{"formula": "GaInAsSb", "sg": "P3m1", "xc": "PBE0+SOC", "average volume per atom [Å³ per atom]": 28.7}
{"formula": "Sr₂Sn", "sg": "#225", "xc": "WC", "average volume per atom [Å³ per atom]": 41.5, "experimental value": "Sr2Sn (Pnma): volume = 37.94 Å³/atom (diffraction)"}
{"formula": "TiMoS₃Se", "sg": "#156", "case": "uniaxial strain ∥ [11-20]: +0.75%", "xc": "rVV10", "average volume per atom [Å³ per atom]": 19.8}
{"formula": "NbW", "sg": "#221", "xc": "rMS-RPBEl", "average volume per atom [Å³ per atom]": 16.7}
{"formula": "8H-ZnS", "case": "under 6 GPa", "xc": "r2SCAN+D4", "average volume per atom [Å³ per atom]": 18.1, "experimental value": "ZnS (8-layer polytype, P63mc) at ambient pressure: volume = 19.71 Å³/atom (diffraction)"}
{"formula": "cubic Laves phase TiCo₂", "xc": "WC", "average volume per atom [Å³ per atom]": 11.8, "experimental value": "volume = 12.55 Å³/atom (diffraction)"}
{"formula": "Al₂PAsO₈", "sg": "#65", "xc": "r2SCAN+D3(BJ)", "average volume per atom [Å³ per atom]": 8.4}
{"formula": "Nb₄GePN₂", "sg": "#187", "xc": "PET-OMat-S (machine-learned potential)", "average volume per atom [Å³ per atom]": 14.0}
{"formula": "Ca₄Pd₄ZnAg", "sg": "#12", "xc": "r2SCAN+D3(BJ)", "average volume per atom [Å³ per atom]": 21.0}
{"formula": "Mo₂Si", "sg": "#140", "xc": "DFT-PBEsol", "average volume per atom [Å³ per atom]": 14.2}
{"formula": "Pt5Cu4", "sg": "I4/mmm", "xc": "MACE-MPA-0 (machine-learned potential)", "average volume per atom [Å³ per atom]": 14.1}
{"formula": "ScTiAg", "sg": "#129", "xc": "DFT (LDA)", "average volume per atom [Å³ per atom]": 17.8}
{"formula": "Fe₂Pd₃Ni", "sg": "#12", "xc": "DFT-PBEsol", "average volume per atom [Å³ per atom]": 13.0}
{"formula": "Heusler FeCo₂Ge", "sg": "#225", "case": "uniaxial strain ∥ [110]: +2.4%", "xc": "DFT-PBEsol", "average volume per atom [Å³ per atom]": 11.4}
{"formula": "Sr₂Au₂Sn", "sg": "#12", "xc": "DFT (r2SCAN)", "average volume per atom [Å³ per atom]": 27.4}
{"formula": "MgSnP₂O₈", "sg": "#12", "case": "-1.5% (100) biaxial strain", "xc": "DFT (r2SCAN)", "average volume per atom [Å³ per atom]": 11.2}
{"formula": "RbCl₂F", "sg": "#123", "xc": "B3LYP", "average volume per atom [Å³ per atom]": 28.9}
{"formula": "AgGaTe₂", "sg": "#122", "xc": "DFT (LDA)", "average volume per atom [Å³ per atom]": 29.0, "experimental value": "volume = 29.51 Å³/atom (diffraction)"}
{"formula": "SnTe", "sg": "#166", "case": "+0.75% (0001) biaxial strain", "xc": "optB88-vdW", "average volume per atom [Å³ per atom]": 36.4, "experimental value": "unstrained SnTe (Fm-3m): volume = 31.45 Å³/atom (diffraction)"}
{"formula": "LaCuAl₂Ga", "sg": "#42", "xc": "SG4", "average volume per atom [Å³ per atom]": 18.9}
{"formula": "K2YRuO6", "sg": "Fm-3m", "xc": "DFT (LDA)", "average volume per atom [Å³ per atom]": 13.3}
{"formula": "TaCu3", "sg": "P4/mmm", "xc": "DFT-PBEsol", "average volume per atom [Å³ per atom]": 13.0}
{"formula": "ordered Mg₀.₂₅Cd₀.₂₅Zn₀.₅S", "sg": "#38", "xc": "DFT-PBEsol", "average volume per atom [Å³ per atom]": 22.4}
{"formula": "antiperovskite Ni₃InN", "xc": "hybrid DFT (HSE06)", "average volume per atom [Å³ per atom]": 11.2}
{"formula": "Ti₂RhPt", "sg": "#123", "xc": "MACE-MPA-0 (machine-learned potential)", "average volume per atom [Å³ per atom]": 15.3}
{"formula": "SrPtO3", "sg": "Imma", "case": "-2% biaxial strain in the (100) plane", "xc": "DFT (r2SCAN)", "average volume per atom [Å³ per atom]": 12.2}
{"formula": "NbMo₃C₂N₂", "sg": "#164", "xc": "DFT-PBEsol", "average volume per atom [Å³ per atom]": 10.2}
{"formula": "Zr₆MnIn₂", "sg": "#189", "xc": "SevenNet-l3i5 (machine-learned potential)", "average volume per atom [Å³ per atom]": 21.6}
{"formula": "ordered Hf₀.₅Ti₀.₅Au", "sg": "#99", "case": "under 7.5 GPa", "xc": "PET-OMat-S (machine-learned potential)", "average volume per atom [Å³ per atom]": 17.5}
{"formula": "Nb2PdNiZn2In2", "sg": "P-4m2", "xc": "DFT-PBEsol", "average volume per atom [Å³ per atom]": 16.0}
{"formula": "LiCa2NSe", "sg": "P4/mmm", "xc": "vdW-DF", "average volume per atom [Å³ per atom]": 19.5}
{"formula": "AgIn", "sg": "#38", "xc": "SevenNet-l3i5 (machine-learned potential)", "average volume per atom [Å³ per atom]": 22.9}